Calculated properties

Within SevenNet-0 (machine-learned potential), AlB2-type LuB₂ is found to have a volume per atom of 11 Å^3/atom. In experiments on LuB2 (P6/mmm), the volume is 11.26 Å³/atom (diffraction). Within GGA-PBEsol, CsCl-type LiAg (Pm-3m) (+2% biaxial strain in the (110) plane) is found to have a volume per atom of 15 Å^3/atom. Experiment gives unstrained LiAg (Pm-3m) a volume of 15.90 Å³/atom (diffraction). D019 MoIr₃ was studied in r2SCAN meta-GGA, where its volume per atom equals 14 Å^3/atom. When it is measured, the volume is 14.29 Å³/atom (diffraction). Within GGA-PBEsol, NaCl-type SnAs is found to have a volume per atom of 23 Å^3/atom.